Calculated properties

When rutile VO2 in #136 is calculated with PET-OMat-S (machine-learned potential) (remark: doubtful: it relaxed to a cell whose proportions differ from the given one's by over 8%), the shear modulus (Hill average) is 111.5 GPa, the Young's modulus (Hill average) is 287.0 GPa, the elastic constant C11 is 313.1 GPa, the elastic constant C12 is 193.8 GPa, the elastic constant C13 is 161.9 GPa and the elastic constant C33 is 355.6 GPa.
When Pd4In in #187 is calculated with PET-OMat-S (machine-learned potential), the shear modulus (Hill average) is 29.75 GPa, the Young's modulus (Hill average) is 82.80 GPa, the elastic constant C11 is 144.4 GPa, the elastic constant C12 is 106.6 GPa, the elastic constant C13 is 110.7 GPa and the elastic constant C33 is 229.1 GPa.
When Ta2MoZn in #225 is calculated with DFT (PBEsol), the shear modulus (Hill average) is 47.08 GPa, the Young's modulus (Hill average) is 131.3 GPa, the elastic constant C11 is 230.4 GPa, the elastic constant C12 is 195.7 GPa, the elastic constant C44 is 89.27 GPa and the Poisson's ratio (Hill average) is 0.394.
When rock salt CsH is calculated with DFT (PBEsol), the shear modulus (Hill average) is 7.54 GPa, the Young's modulus (Hill average) is 18.17 GPa, the elastic constant C11 is 26.50 GPa, the elastic constant C12 is 2.12 GPa and the elastic constant C44 is 5.41 GPa.
When pyrite-type RuTe2 is calculated with r2SCAN meta-GGA, the shear modulus (Hill average) is 85.33 GPa, the Young's modulus (Hill average) is 206.9 GPa, the elastic constant C11 is 264.5 GPa, the elastic constant C12 is 47.50 GPa and the elastic constant C44 is 72.62 GPa.
When CdZn3O4 in #160 is calculated with DFT (PBEsol), the shear modulus (Hill average) is 27.51 GPa, the Young's modulus (Hill average) is 77.09 GPa, the elastic constant C11 is 175.8 GPa, the elastic constant C12 is 103.1 GPa, the elastic constant C13 is 97.44 GPa and the elastic constant C33 is 227.8 GPa.
When IrPt3Si4 in #6 is calculated with PET-OMat-S (machine-learned potential), the shear modulus (Hill average) is 78.66 GPa, the Young's modulus (Hill average) is 207.0 GPa, the Poisson's ratio (Hill average) is 0.316, the longitudinal speed of sound in a polycrystal is 4.883 km/s, the transverse speed of sound in a polycrystal is 2.533 km/s and the elastic Debye temperature is 341.8 K.
When Ba2AlSbO6 in #123 is calculated with DFT (PBE) (remark: doubtful), the shear modulus (Hill average) is 97.01 GPa, the Young's modulus (Hill average) is 234.6 GPa, the elastic constant C11 is 260.6 GPa, the elastic constant C12 is 87.35 GPa, the elastic constant C13 is 86.70 GPa and the elastic constant C33 is 184.4 GPa.
When SnGe2Si3N8 in #6 is calculated with DFT (PBEsol), the shear modulus (Hill average) is 79.62 GPa and the Young's modulus (Hill average) is 204.2 GPa.
We ran MACE-MPA-0 (machine-learned potential) on TaMoN2 in P63/mmc and found that its shear modulus (Hill average) is 169.3 GPa, its Young's modulus (Hill average) is 448.1 GPa, its elastic constant C11 is 662.1 GPa, its elastic constant C12 is 319.0 GPa, its elastic constant C13 is 271.5 GPa and its elastic constant C33 is 761.9 GPa.
When antifluorite Li2O is calculated with DFT (PBEsol), the shear modulus (Hill average) is 72.55 GPa, the Young's modulus (Hill average) is 169.1 GPa, the elastic constant C11 is 209.7 GPa, the elastic constant C12 is 21.63 GPa and the elastic constant C44 is 60.93 GPa. In experiments on Li2O (Fm-3m), the Young's modulus is 140 GPa (ceramic), the C11 is 216 GPa, the C12 is 25 GPa and the C44 is 59 GPa (300 K, inelastic neutron scattering).
When fluorite TiO2 is calculated with AM05, the shear modulus (Hill average) is 88.93 GPa, the Young's modulus (Hill average) is 240.2 GPa, the elastic constant C11 is 634.9 GPa, the elastic constant C12 is 83.41 GPa and the elastic constant C44 is 31.44 GPa. Experimentally, TiO2 (P42/mnm) has a shear modulus of 111.5 GPa (polycrystal, 298 K, density 4250 kg/m3, read from graph). Experimentally, TiO2 (phase not stated) has a Young's modulus of 283 GPa (298 K, isotropic average from single-crystal elastic constants).